Computed values

Crystal & Space group & Case & Method & Remark & Result & observed \\
\hline
Nd₂MgNi₂ & P4/mbm & - & r²SCAN & - & density 6.59 g/cm^3; energy above the lowest-energy combination of other phases 13 meV/atom; density of states at the Fermi level 0.69 per eV per atom & - \\
Li₄Zn₅Ga₂SiAs₈ & P4̄2m & - & r²SCAN & - & formation energy from the elements -0.48 eV atom⁻¹ & - \\
Ga₂Al₂O₅ & C2/c & - & HSE & - & volume 13.7 Å³ per atom & - \\
ScTiN₂ & P4/nmm & - & r²SCAN & - & incompressibility 246 GPa & - \\
CsWS₃ & C2/m & - & r²SCAN+rVV10 & - & formation energy from the elements -1.01 eV atom⁻¹ & - \\
ordered AcTe₀.₅Se₀.₅ & Fd3̄m & - & r²SCAN+rVV10 & - & density 8.05 g/cm^3; energy above the lowest-energy combination of other phases 0 meV/atom; atomization energy per atom 5.19 eV atom⁻¹; density of states at the Fermi level 0.48 per eV per atom & - \\
AlF₃ & P6/mmm & - & r²SCAN & - & volume 11.8 Å³ per atom & AlF3 (R-3c): volume = 10.92 Å³/atom (diffraction) \\
Ti₅Si₃N & P6₃/mcm & (112̄2)-oriented surface & r²SCAN & - & vacuum work function 3.80 eV & - \\
trirutile Cr₂WO₆ & - & - & HSE & - & formation energy from the elements -2.25 eV atom⁻¹ & - \\
Si₃AsH₆ & P3̄ & - & DD-RSH-CAM with spin-orbit coupling & - & calculated energy band gap 6.47 eV & - \\
Nb₃Ir₂B₄ & Immm & (101)-oriented surface & r²SCAN & - & surface formation energy 2.44 J m⁻² & - \\
MnFe4Si3 & Amm2 & - & r²SCAN & - & density 6.49 g/cm^3; energy above the lowest-energy combination of other phases 15 meV/atom; atomization energy per atom 4.76 eV atom⁻¹; density of states at the Fermi level 0.60 per eV per atom & - \\
As₇P & R3m & - & HSE & - & calculated energy band gap 0.00 eV & - \\
Sn₇Ge₁₅IrO₄₄(PO₄) & P1 & - & r²SCANh & - & calculated band gap including spin-orbit coupling 1.61 eV & - \\
Hf₂ZrTi₂Os₅Ir₅Al₅ & P4mm & - & r²SCAN & - & modulus of rigidity (G) 117 GPa; Young's modulus 302 GPa & - \\
Rb₂GeCl₄ & Pnma & (101)-oriented surface & r²SCAN+rVV10 & - & surface formation energy 0.23 J m⁻² & - \\
PtGaSe & Pmn2₁ & - & r²SCAN & - & volume 19.2 Å³ per atom & - \\
ThB2 & P6/mmm & (21-31) surface & r²SCAN & - & vacuum work function 2.73 eV & - \\
Gd₂MgGeO₆ & P2₁/c & (112̄)-oriented surface & r²SCAN & - & surface formation energy 1.40 J m⁻² & - \\
KPb₄(AsO₄)₃ & P6₃ & fluorine at the oxygen position (F_O) & the study of a defect in HSE06 (on r²SCAN+rVV10's structures) & - & dopant donor level below the CBM (HSE06) 2.01 eV; acceptor transition level of the defect above the valence band maximum (HSE06) 2.55 eV; deepest defect transition level measured from the nearer of the VBM and CBM (HSE06) 2.01 eV & - \\
Fe₃Si & Pm3̄n & hydrogen in an interstitial position (Hᵢ) & r²SCAN & in a cell of 16 atoms & E_bind (single H interstitial) -0.49 eV; relaxation volume of one H interstitial 3.2 Å3 & - \\
LaVO4 & Pbcn & - & r²SCAN & - & modulus of rigidity (G) 42 GPa; Young's modulus 112 GPa & - \\
ordered RhIn₀.₅Ga₀.₅ & P4/mmm & hydrogen in an interstitial position (Hᵢ) & r²SCAN & - & E_bind (single H interstitial) -0.81 eV & - \\
Nd₆U₁₂Pt₂₃ & P3̄ & hydrogen in an interstitial position (Hᵢ) & r²SCAN & 4f moments left out & E_bind (single H interstitial) 0.28 eV; relaxation volume of one H interstitial -2.9 Å3; change in total magnetic moment of the cell on adding one H atom -0.07 μ_B & - \\
Fe4AlSb2 & I4/mcm & - & r²SCAN & - & volume 15.7 Å³ per atom & - \\
CaTaO₃ & Pnma & (210)-oriented surface & r²SCAN & - & vacuum work function 2.90 eV & - \\
ScRhB₂ & Pnma & - & r²SCAN & - & volume 11.3 Å³ per atom & - \\
Nd₂Ni₂In & I4₁/amd & - & r²SCAN & - & formation energy from the elements -0.46 eV atom⁻¹ & - \\
V₁₄Mo₁₄O₇₆Te & R3 & - & r²SCAN+rVV10 & - & volume 13.9 Å³ per atom & - \\
Ra5Hg4Sb2 & P-3m1 & - & r²SCAN+D4 & - & calculated energy band gap 0.00 eV & - \\
La₆IrGa₂ & P6̄2m & - & GGA-PBEsol & - & formation energy from the elements -0.45 eV atom⁻¹ & - \\
La₂ScRh₄Al & I4/mmm & - & r²SCAN & - & volume 18.5 Å³ per atom & - \\